Calculated properties

| Crystal | Symmetry | System | Theory | Remark | Result | measured |
|---|---|---|---|---|---|---|
| PbCdSn2Se4 | No. 10 | - | r2SCAN | - | heat of formation -0.5 eV/atom | - |
| Ba2HfSTe2Se | No. 71 | biaxially strained by +0.8% in the (010) plane | HSE06 | - | calculated direct band gap 0.864 eV; strain energy Es 1.180 meV/atom; average in-plane stress (σxx + σyy)/2 (tensile > 0) 0.794 GPa | - |
| MnFe3Ni12 | No. 123 | - | MEAM (force field) | - | volume 11 A^3/atom | - |
| ScBi3Se2Te4 | No. 44 | - | PET-MAD-S 1.6 (machine-learned potential) | without LO-TO splitting | top zone-centre optical mode 228 cm-1 | - |
| PtAg3 | No. 221 | [001], [110] shear strain component = +3.6% | HSE06 | - | calculated band gap Eg 0.0 eV | - |
| CuC2N3 | No. 63 | [001], [100] shear strain component = +3.6% | rev-vdW-DF2 | doubtful | hole effective mass mh* harmonically averaged over directions 1.091 mₑ | - |
| NiAuSn4 | No. 123 | in the unit cell of NiAuIn4 | PBEsol | - | DOS near EF (about ±0.2 eV) 0.414 states/eV per atom | - |
| ZrGa | Cmcm | on the lattice of ZrSi | r2SCAN+SOC | - | calculated band gap Eg 0.0 eV | - |
| α-PbO2-type SnO2 | - | under uniaxial strain of +1.2% in the [001] direction | SevenNet-l3i5 (machine-learned potential) | - | volume 12 A^3/atom | unstrained SnO2 (P42/mnm): volume 11.91 Å³/atom (diffraction) |
| Au2In2SnSb | No. 160 | - | r2SCAN+rVV10 | - | volume 24 A^3/atom | - |
| MgTaRuCu | P4222 | - | PET-OMAD-S (machine-learned potential) | - | heat of formation -0.1 eV/atom | - |
| MoCr3Al2C2 | No. 156 | biaxially strained by +0.5% in the (10-10) plane | PET-OMat-S (machine-learned potential) | - | strain energy Es 0.635 meV/atom; average in-plane stress (σxx + σyy)/2 (tensile > 0) 1.758 GPa | - |
| Zn4Sb2S | No. 139 | - | r2SCAN | - | DOS near EF (about ±0.2 eV) 0.347 states/eV per atom | - |
| CeAu2Ga2 | No. 139 | - | r2SCAN+SOC | doubtful | net magnetic moment μ 0.2 Bohr magnetons per atom | - |
| In3Ga3Al4P6Bi4 | Cm | - | PET-OMat-S (machine-learned potential) | - | heat of formation -0.1 eV/atom | - |
| Ag2ZnSiSSe3 | No. 8 | - | MACE-MPA-0 (machine-learned potential) | - | bulk elastic modulus 49 GPa | - |